First-principles data

Calculations on AlB2-type LuB2 (-1.5% equibiaxial strain in (0001)) with AM05 yield a calculated band-gap energy of 0.00 eV.

With r2SCAN meta-GGA, we obtain for In2O3 in C2/m (+1% equibiaxial strain in (100)) a lattice parameter a of 12.03 Å, a b-axis lattice constant of 3.346 Å, a c lattice constant of 6.945 Å, a mass density of 6.874 g/cm³, an avg. NN distance r_NN of 2.096 Å and a minimum first-shell distance around In of 2.058 Å. Experiment gives unstrained In2O3 (bcc, Ia-3) a density of 7.18 g/cm³.

With SCAN, we obtain for CuGaO2 in R-3m (in the unit cell of CuAlO2) (remark: doubtful) a harmonic average of the effective mass of holes over crystal directions of 0.989 m_e.

Calculations on a sheet of WSeTe with HSE06@PBE (remark: doubtful) yield an IP of 5.40 eV.

With PBE+D3(BJ), we obtain for TaZrS4 in P2/m a heat of formation of -1.38 eV atom⁻¹.

Calculations on MnPt5Ni6 in P4/mmm ((001) biaxial strain, ε_∥ = +2%, ε_⊥ = 0) with r2SCAN meta-GGA yield an electronic density of states near the Fermi level (within about 0.4 eV) of 0.958 states/eV per atom, a spin polarization around the Fermi energy of -58.11 %, a largest atomic spin magnetic moment of 3.823 μ_B, an energy relative to the unstrained structure of 14.72 meV/atom and a half-trace of the in-plane stress tensor (compression negative) of 8.672 GPa.

With LDA (VWN), we obtain for CaBi3 in Pm-3m (on the lattice of BaBi3) a calculated band-gap energy of 0.00 eV. As measured, unstrained CaBi3 (Pm-3m) has a band gap of 0 eV (a metal, no gap).

With GGA-PBE, we obtain for tetragonal HfO2 (+2.25% equibiaxial strain in (001)) a volume per atom of 11.7 A^3/atom. When unstrained HfO2 (P21/c) is measured, the volume is 11.53 Å³/atom (diffraction).

Calculations on MoIrGe2 in P21 (-0.8% equibiaxial strain in (001)) with r2SCAN meta-GGA yield a volume per atom of 15.2 A^3/atom.

With PET-MAD-S 1.6 (machine-learned potential), we obtain for ordered In0.5Ga0.5As0.5Sb0.5 in Pm (-1.5% equibiaxial strain in (010)) an energy relative to the unstrained structure of 4.319 meV/atom and a half-trace of the in-plane stress tensor (compression negative) of -1.627 GPa.

Calculations on FePt2Pd in P4/mmm (on the lattice of FePt2Ni) with DFT-LDA yield a total magnetic moment per atom of 1.01 Bohr magnetons per atom.

Calculations on Ba2YTaO6 in Fm-3m with GGA-PBEsol yield a heat of formation of -3.30 eV atom⁻¹.

Calculations on PbRu3O8 in C2/m ([001] axis strained uniaxially by -3%) with GGA-PBEsol yield an electronic density of states near the Fermi level (within about 0.4 eV) of 0.587 states/eV per atom, an energy relative to the unstrained structure of 3.053 meV/atom and a stress along the uniaxial loading direction (positive for tension) of -2.709 GPa.

With GGA-PBE, we obtain for Ni2PAsS2 in P21 a volume per atom of 14.9 A^3/atom.

With GGA-PBE, we obtain for TiNbN2 in P4/mmm a volume per atom of 10.3 A^3/atom.

With DFT-LDA, we obtain for Co2Pd in P-3m1 (-1.5% equibiaxial strain in (0001)) a volume per atom of 11.4 A^3/atom.

Calculations on MoFe4BSi in Cmc21 with GGA-PBE yield a heat of formation of -0.25 eV atom⁻¹.

With GGA-PBE, we obtain for NiCoB2 in P21/m a mass density of 7.288 g/cm³, an avg. NN distance r_NN of 1.953 Å, a lattice parameter a of 3.917 Å, a b-axis lattice constant of 2.983 Å, a c lattice constant of 5.432 Å and a lattice parameter β (conventional cell) of 90.88 deg.

Calculations on cubic Y2O3 in Ia-3 (under 4 GPa pressure) with HSE06@PBE yield a calculated E_g^dir of 5.941 eV. As measured, Y2O3 (cubic, Ia-3) at ambient pressure has a band gap of 5.6 eV.

With GGA-PBE, we obtain for CuPt-ordered GaP0.5As0.5 in R3m ([0001] axis strained uniaxially by +1.6%) a lattice parameter a of 3.967 Å, a c lattice constant of 19.80 Å, a mass density of 4.529 g/cm³, an avg. NN distance r_NN of 2.424 Å, a minimum first-shell distance around Ga of 2.408 Å and a longest center-to-vertex distance in the Ga coordination polyhedron of 2.511 Å.

With GGA-PBEsol, we obtain for Ba2ZrPbO6 in Fm-3m ((111) biaxial strain, ε_∥ = +2%, ε_⊥ = 0) a calculated band-gap energy of 1.91 eV.

Calculations on GaInO3 in R32 (-1.5% uniaxial strain along [0001]) with LAK yield a calculated E_g^dir of 2.880 eV. In experiments on unstrained GaInO3 (β-Ga2O3 type, C2/m), the band gap is 3.3 eV (approximate).

Calculations on cubic VFeSb (in the unit cell of NbFeSb) with SevenNet-l3i5 (machine-learned potential) yield a wavenumber of the lowest-lying optical phonon at the Brillouin zone centre (negative if imaginary) of 138.0 cm⁻¹.

With GGA-PBEsol, we obtain for Mg6LuSc in P-6m2 an electronic density of states near the Fermi level (within about 0.2 eV) of 0.871 states/eV per atom.